At the r2SCAN level, Fe4Rh3Ir (space group Im-3m) shows a net moment of 2.2 μB/atom.

At the r2SCAN+rVV10 level, rubidium silver gadolinium chloride (Rb₂AgGdCl₆) (space group Fm3̄m) (remark: the crystal is unstable) shows an energy of hydrolysis to HCl of 0.00 eV per H₂O.

At the r2SCAN, on the structure from r2SCAN+rVV10 level, MgCN2 (space group R-3m) shows an electronic permittivity in r2SCAN of 3.22.

According to PBE, CaGd3SbO4 (space group Cm) has a density of 6.69 g/cm³, an energy above competing phases of 9 meV/atom and a cohesive energy of 5.97 eV/atom.

According to r2SCAN, vanadium technetium oxide (VTcO₄) (space group I4₁md) has a net moment of 0.0 μB/atom.

According to r2SCAN+U, Sr2Pr2NiCrO8 (space group Amm2) has an energy of formation of -2.9 eV/atom.

According to r2SCAN, GdYAu intermetallic (space group Pnma) has a net moment of 0.0 μB/atom.

According to HSE06, MgAl₂SiAs₄ (space group I4̄) has a calculated band gap of 1.8 eV.

At the r2SCAN+rVV10 level, Y₂ICl₂ (space group C2/m) shows a net moment of 0.0 μB/atom.

According to r2SCAN+D4, (SCl₃)(BF₄) (space group P1̄) has a density of 2.33 g/cm³ and an energy above competing phases of -33 meV/atom.

According to PBE, Pt₂HfAl intermetallic (space group P6₃/mmc) has a net moment of 0.0 μB/atom.

According to HSE06, Eu3HF5 (space group Imm2) has a band gap by HSE06 of 2.91 eV.

At the r2SCAN+rVV10 level, K₂NaInBi₂ intermetallic (space group Pmc2₁) shows a shear modulus of 15 GPa and a Young's modulus of 36 GPa.

According to r2SCAN, ZnAc₂O₂Br₄ (space group P4̄m2) has a density of 6.04 g/cm³, an energy above competing phases of 33 meV/atom and a cohesive energy of 4.69 eV/atom.

According to r2SCAN, Li₂Fe₃Ni₉SiP₆ (space group P6̄) has a volume of 12 Å³/atom.

According to HSE06, niobium iron tin telluride (Nb₂Fe₂SnTe) (space group I4̄2d) has a calculated least direct gap of 1.50 eV.

According to HSE06, rubidium sodium cadmium oxide (RbNaCdO₂) (space group Pnma) has an energy of formation of -1.1 eV/atom.

According to r2SCAN0, sodium beryllium chloride (NaBeCl₃) (space group C2/m) has a calculated least direct gap of 8.18 eV and a density of 2.07 g/cm³.

At the HSEsol level, cesium platinum sulfide (Cs₂Pt₃S₄) (space group Fmmm) shows a volume of 26 Å³/atom. When Cs2Pt3S4 (Fmmm) is measured, the volume is 26.22 Å³/atom (diffraction).

At the PBE level, barium iridium aluminum silicide (BaIrAl₄Si₂) (space group P4/mmm) (no spin) shows an energy of formation of -0.5 eV/atom.

At the PBE level, Ta2RePd (space group P4/mmm) shows a calculated band gap of 0.0 eV.

According to r2SCAN, barium lead bismuth oxide (Ba₄PbBi₃O₁₂) (space group P4/m) has a net moment of 0.0 μB/atom.

At the r2SCAN level, titanium tantalum carbide (Ti₂TaC₂) (space group P6₃/mmc) shows a volume of 12 Å³/atom.

At the r2SCAN level, LiClO4 (space group F-43m) shows a net moment of 0.0 μB/atom.

According to r2SCAN, Os₂SbAsTe₂ (space group P2₁) has a net moment of 0.0 μB/atom.

According to PBE, Th2Pa2U (space group C2/m) has an energy of formation of 0.2 eV/atom.

At the r2SCAN+U level, lithium titanium oxide (Li₄Ti₃O₈) (space group C2) shows a volume of 9 Å³/atom.

At the r2SCAN+rVV10 level, GdBi₂O₄Br (space group P4/mmm) shows a density of 8.60 g/cm³, an energy above competing phases of -90 meV/atom and a cohesive energy of 4.98 eV/atom.

According to r2SCAN, barium zinc arsenide (BaZn₂As₂) (space group P3̄m1) has an energy of formation of -0.8 eV/atom.

At the a learned potential (on structures that it relaxed and DFT didn't) level, Li3NbO4 (space group P2/c) (ion: Li, by: vacancy, directions: 1) shows a migration barrier for Li by vacancies, by a learned potential of 0.47 eV.

According to HSEsol, matlockite-type SrBrF (space group P4/nmm) has a calculated least direct gap of 6.31 eV, a density of 4.88 g/cm³ and an energy above competing phases of -51 meV/atom.

At the r2SCAN level, Pd2Au7In3 (space group P4/mmm) shows an energy of formation of -0.3 eV/atom.